Simulation summary

With PBEsol, we obtain for Mg2Cd2SeTe3 (space group Fmm2) (+0.8% biaxial strain in the (001) plane) a wavenumber of the lowest-lying optical phonon at the Brillouin zone centre (negative if imaginary) of 42.85 cm-1, an orientationally averaged electronic relative permittivity εr,∞ of 6.802 and a direction-averaged n(0) of 2.608.
Calculations on Ba₂AlTaO₆ (space group P4/mmm, tetragonal) (in the Sr₂AlTaO₆ lattice) with r²SCAN (remark: doubtful) yield an orientationally averaged effective hole mass (harmonic average) of 1.428 m_e.
Calculations on Mn₂Zn₂N (space group Cmmm, orthorhombic) with MACE-MPA-0 (machine-learned potential) (remark: not the ground state; without LO-TO splitting) yield a highest phonon wavenumber at q = 0 (without LO–TO splitting) of 386 cm-1.
Calculations on ordered Ga₀.₅Al₁.₅S₃ (space group Cm, monoclinic) with r²SCAN yield a volume of 19 Å3/atom.
Calculations on Ta₂WCN₂ (space group Pm, monoclinic) (+1.2% uniaxial deformation along [001]) with PBEsol yield a DOS within ~0.2 eV of EF of 0.148 states/eV per atom.
With MACE-MPA-0 (machine-learned potential), we obtain for In2AlP2As (space group P3m1) a GH of 29.14 GPa, an isotropic Young's modulus in the Voigt–Reuss–Hill (VRH) scheme of 77.05 GPa, an elastic stiffness c11 of 121.0 GPa, an elastic stiffness c12 of 53.60 GPa, an elastic stiffness c13 of 42.68 GPa and an elastic stiffness c33 of 129.4 GPa.
Calculations on Ga3AlSb2As2 (space group Pmm2) (+2% biaxial strain in the (100) plane) with PBEsol yield a volume of 26 Å3/atom.
Calculations on Si2GeSn (space group P3m1) (+0.75% uniaxial strain along [11-20]) with GFN1-xTB (tight binding) yield a volume of 25 Å3/atom.
With rSCAN, we obtain for cubic perovskite KNiF₃ (remark: doubtful) a computed band gap Eg of 0.0 eV. As measured, it has a band gap of 6.2 eV (cubic perovskite, approximate value).
Calculations on tetragonal K₂SnCl₆ (+3% uniaxial deformation along [001]) with r²SCAN yield a volume of 28 Å3/atom. In the lab, unstrained K2SnCl6 (P4/mnc) shows a volume of 27.61 Å³/atom (diffraction).
With TPSS, we obtain for CuBiF₄ (space group R3̄m, rhombohedral) a volume of 14 Å3/atom.
Calculations on PtNiGe₂ (space group Pmn2₁, orthorhombic) (applied [010]–[001] shear of +5.4%) with PBE yield a DOS within ~0.2 eV of EF of 0.304 states/eV per atom.